crystal; space group; case; method; remark; result; measured
MgZrPdGa; F-43m; -; OFR2; -; volume 17.3 Å³ per atom; -
Au2GeS3; Cmc2_1; -; DFT (LDA); -; mean electron effective mass 0.46 electron masses; -
RuPtCuAl3; Amm2; -; PET-MAD-S 1.6 (machine-learned potential); -; formation energy -0.59 eV per atom; -
SrPtAs; I4_1md; -; SCAN; -; theoretical band gap 0.00 eV; SrPtAs (P63/mmc): band gap 0 eV (a metal, no gap)
Pd4InGaAl4; C2/m; -3% uniaxial strain along [001]; CHGNet 0.3.0 (machine-learned potential); without LO-TO splitting; highest zone-center phonon frequency 258 cm⁻¹; -
PbMg4SeTe4; I4/mmm; at 4 GPa; DFT-PBEsol; without LO-TO splitting; highest zone-center phonon frequency 243 cm⁻¹; -
Ta3Au; Cmmm; -; DFT-r2SCAN; -; "transverse speed of sound in a polycrystal 1.835 km/s; elastic Debye temperature 236.1 K"; -
PbCdSe2; R-3m; -; GLLB-SC; -; mean electron effective mass 0.21 electron masses; -
Pb7Sn3; C2/m; -; BEEF-vdW; -; formation energy 0.02 eV per atom; -
SrHfF6; Fm-3m; -; DFT-PBEsol; -; bulk modulus 52 GPa; -
KNaLi2Se2; P4mm; -; DFT-r2SCAN; -; theoretical smallest direct gap 2.902 eV; -
VNbP2; P-3m1; -; DFT-r2SCAN; -; resistivity at 300 K 32.7 μΩ cm; -
Sc2Co3Ir3B4; Cmmm; -; GAM; -; formation energy -0.37 eV per atom; -
rock-salt SnSe; Fm-3m; -4.5% uniaxial strain along [111]; DFT (LDA); -; volume 25.3 Å³ per atom; unstrained SnSe (Fm-3m): volume 27.27 Å³/atom (diffraction)
Ba2Sb; Fm-3m; on the lattice of Ba2As; DFT-PBEsol; -; theoretical band gap 0.00 eV; -
Ti3RePd2; P4/mmm; on the lattice of Ti3ReNi2; DFT (LDA); -; density of states within about 0.2 eV of the Fermi level 0.950 states/eV per atom; -
Rb2Li2CaZnSe4; C222; +2.25% shear strain between [010] and [001]; DFT-r2SCAN; -; static dielectric constant 10.0; -
Al4NP2As; P-4m2; -; DFT-HSE06; -; lowest optical phonon at the zone centre (negative if imaginary) 93.52 cm⁻¹; -
WCu3; Pmm2; on the lattice of WAl3; DFT-r2SCAN; -; "density of states within about 0.2 eV of the Fermi level 0.706 states/eV per atom; mean Fermi velocity 3.033 10⁵ m/s; Drude plasma energy (mean over directions) 3.892 eV; resistivity times mean free path, ρλ (mean over directions) 12.90 10⁻¹⁶ Ω m²"; -
VMo2CrO6; R3; at 2 GPa; DFT-PBEsol; -; theoretical band gap 0.00 eV; -
Cs2AgIrCl6; P-3m1; -; DFT-PBEsol; -; bulk modulus 10 GPa; -
MgGaAlSeS2Te; P1; -; DFT-HSE06; -; theoretical band gap 2.96 eV; -
CaLaPS; R3m; -; AM05; -; theoretical band gap 0.69 eV; -
Cd2ScPd2; C2/m; -; BEEF-vdW; -; volume 18.9 Å³ per atom; -
CuZn2GaTe4; I-42m; -; DFT-PBEsol; -; volume 27.3 Å³ per atom; -
LaYO3; P-3m1; at 7.5 GPa; PET-OMat-S (machine-learned potential); -; volume 14.3 Å³ per atom; -
Al3PAs2; I4/mmm; -; DFT-HSE06; -; density of states within about 0.2 eV of the Fermi level 0.310 states/eV per atom; -
brownmillerite Ba2In2O5; -; -; DFT-HSE06; -; theoretical smallest direct gap 2.287 eV; optical gap 2.94 eV (at an unstated temperature, by diffuse reflectance spectroscopy, on a polycrystal)
CuHg2GaSeS3; P1; -; DFT-PBEsol; -; formation energy -0.39 eV per atom; -
rhombohedral graphite (C); -; -2.4% biaxial strain in the (0001) plane, other dimensions held; rev-vdW-DF2; -; "energy relative to the unstrained cell 42.33 meV/atom; mean in-plane stress, positive in tension -33.53 GPa"; -
Y4Se3STe2; C2; -; DFT-HSE06; -; "density 4.617 g/cm³; mean distance to the nearest neighbour 2.831 Å; lattice constant a 6.988 Å; lattice constant b 13.46 Å; lattice constant c 6.987 Å; β of the conventional cell 105.7 °"; -
Ag2InBS4; I-4; -; PET-OMat-S (machine-learned potential); -; volume 20.6 Å³ per atom; -